{"formula": "cubic RbPbCl3", "xc": "r2SCAN+rVV10", "total magnetic moment per atom [μ_B/atom]": 0.00}
{"formula": "orthorhombic perovskite SrZrO3", "sg": "Pnma", "xc": "r2SCAN", "ion-clamped dielectric constant (r²SCAN)": 4.25}
{"formula": "Y6B", "sg": "Pmma", "xc": "r2SCAN", "calculated VBM–CBM gap [eV]": 0.00}
{"formula": "Ba5Zr2P3", "sg": "P21/c", "xc": "r2SCAN", "total magnetic moment per atom [μ_B/atom]": 0.04}
{"formula": "zinc-blende CuBr", "xc": "r2SCAN", "shear modulus G [GPa]": 12, "modulus of elasticity [GPa]": 32}
{"formula": "(20-25) Ca2MnAl3 surface", "sg": "R-3m", "xc": "r2SCAN", "work function Φ [eV]": 3.22}
{"formula": "fluorite-type SnO2", "xc": "r2SCAN+rVV10", "calculated VBM–CBM gap [eV]": 0.88, "experiment": "SnO2 (tetragonal): band gap = 3.6 eV (bulk value)"}
{"formula": "ZrAsSe", "sg": "Immm", "xc": "r2SCAN+D4", "enthalpy of formation [eV/atom]": -1.30}
{"formula": "ZnSc2CrO6", "sg": "Pmc21", "xc": "r2SCAN+U", "density ρ [g/cm^3]": 4.58, "energy relative to competing phases [meV/atom]": 81}
{"formula": "(11-20) Na6Cd2O2(O2)3 surface", "sg": "R3m", "xc": "r2SCAN+rVV10", "work function Φ [eV]": 3.42}
{"formula": "Y3S5", "sg": "P21/c", "xc": "r2SCAN+rVV10", "density ρ [g/cm^3]": 4.14, "energy relative to competing phases [meV/atom]": 45, "cohesive energy [eV/atom]": 5.79}
{"formula": "Cr4NbW2O14", "sg": "P42nm", "xc": "r2SCAN+U", "maximal altermagnetic spin-splitting energy [eV]": 0.50, "average AM spin splitting [eV]": 0.078, "energy of the lowest non-altermagnetic order relative to the lowest altermagnetic order [meV per magnetic atom]": 3.7}
{"formula": "Mn2CoGe", "sg": "Imm2", "xc": "r2SCAN", "maximum local magnetic moment [μ_B]": 3.50, "magnetisation μ_0M [T]": 0.00, "spin polarization ratio at the Fermi energy (absolute value) [%]": 0.00, "energy gain of the FM state over the most stable alternative spin configuration [meV per magnetic atom]": -43, "experiment": "Mn2CoGe (F-43m): saturation moment per atom = 0.7475 μB (polycrystal, 5 K, SQUID)"}
{"formula": "YMnInO5", "sg": "Cm", "xc": "r2SCAN+U", "density ρ [g/cm^3]": 5.95, "energy relative to competing phases [meV/atom]": 100}
{"formula": "Sr2MgO2(SO4)", "sg": "P21", "xc": "r2SCAN", "enthalpy of formation [eV/atom]": -2.50}
{"formula": "MnCu4C2S2", "sg": "P1", "xc": "r2SCAN+rVV10", "maximum local magnetic moment [μ_B]": 4.22, "magnetisation μ_0M [T]": 0.00, "spin polarization ratio at the Fermi energy (absolute value) [%]": 0.00, "energy gain of the FM state over the most stable alternative spin configuration [meV per magnetic atom]": -124}
{"formula": "(101) Sc4MnRuIn2 surface", "sg": "P4/mmm", "xc": "r2SCAN", "specific surface energy [J m⁻²]": 1.31}
{"formula": "SrMgZr3CN4", "sg": "R3m", "xc": "r2SCAN", "incompressibility [GPa]": 183}
{"formula": "Ag2HfIrO5", "sg": "Pm", "xc": "r2SCAN", "enthalpy of formation [eV/atom]": -1.57}
{"formula": "MnTa2O6", "sg": "P42/mnm", "xc": "r2SCAN+U", "total magnetic moment per atom [μ_B/atom]": 0.00}
{"formula": "AgSbO3", "sg": "Pn-3", "xc": "r2SCAN", "mean atomic volume [Å³/atom]": 13.9, "experiment": "AgSbO3 (Fd-3m): volume = 13.44 Å³/atom (298 K, diffraction)"}
{"formula": "YRu2O5", "sg": "Pnma", "xc": "r2SCAN", "mean atomic volume [Å³/atom]": 10.9}
{"formula": "CuO", "sg": "C2/c", "xc": "r2SCAN+U", "maximum local magnetic moment [μ_B]": 0.64, "magnetisation μ_0M [T]": 0.00, "energy gain of the FM state over the most stable alternative spin configuration [meV per magnetic atom]": -51.3, "experiment": "CuO (monoclinic tenorite, AF1 collinear AFM phase, C2/c): ordered moment = 0.68 μB (for Cu, neutron diffraction)"}
{"formula": "CoMnO3(OH)", "sg": "Pm", "xc": "r2SCAN+rVV10", "enthalpy of formation [eV/atom]": -1.60}
{"formula": "Au2GeMoO6", "sg": "P-1", "xc": "r2SCAN", "enthalpy of formation [eV/atom]": -1.32}
{"formula": "Li2Sc2TiGa2H4", "sg": "I4/mmm", "xc": "r2SCAN", "density ρ [g/cm^3]": 3.68, "energy relative to competing phases [meV/atom]": 74, "cohesive energy [eV/atom]": 3.34, "electronic density of states at the Fermi level N(E_F) [per eV per atom]": 0.32}
{"formula": "SnSb2O7", "sg": "Cmmm", "xc": "r2SCAN+rVV10", "total magnetic moment per atom [μ_B/atom]": 0.00}
{"formula": "AgTiS2", "sg": "R-3m", "xc": "r2SCAN+rVV10", "density ρ [g/cm^3]": 4.82, "cohesive energy [eV/atom]": 4.62, "electronic density of states at the Fermi level N(E_F) [per eV per atom]": 0.41}
{"formula": "Ta5B3", "sg": "P2/m", "xc": "r2SCAN", "density ρ [g/cm^3]": 14.87, "energy relative to competing phases [meV/atom]": 61, "cohesive energy [eV/atom]": 7.93, "electronic density of states at the Fermi level N(E_F) [per eV per atom]": 0.30}
{"formula": "CoGaTaS5", "sg": "P3m1", "xc": "r2SCAN+rVV10", "remark": "the magnetic order is undecided", "maximum local magnetic moment [μ_B]": 0.31, "magnetisation μ_0M [T]": 0.05, "spin polarization ratio at the Fermi energy (absolute value) [%]": 65, "energy gain of the FM state over the most stable alternative spin configuration [meV per magnetic atom]": 0.0}
{"formula": "CuFeGaRhO5", "sg": "P3m1", "xc": "r2SCAN+U+rVV10", "remark": "the magnetic order is undecided", "total magnetic moment per atom [μ_B/atom]": 0.19}
{"formula": "VCrMn4Co6B6", "sg": "Amm2", "xc": "r2SCAN", "enthalpy of formation [eV/atom]": -0.37}